Simulation summary

[GGA-PBEsol] Ac₂O₄Zn (space group I4/mmm), (001) in-plane biaxial strain of +1%, no out-of-plane cell relaxation: calculated smallest direct gap = 2.927 eV
[GW (G₀W₀@HSE06)] AlGa₂N₃ (space group P3m1), ε_biax = +2% in the (0001) plane: calculated smallest direct gap = 4.176 eV [measured: AlGa2N3 (alloy, P63mc): band gap = 4.09 eV (film, photoluminescence peak)]
[GW (G₀W₀@PBE)] SiO2 (space group P6222), -2.4% uniaxial strain along [0001]: calculated smallest direct gap = 9.062 eV [measured: unstrained SiO2 (P42/mnm): optical gap = 8.75 eV (single crystal, 290 K, optical absorption threshold)]
[r2SCANh] Ag2CdS2 (space group P21/c): calculated smallest direct gap = 1.184 eV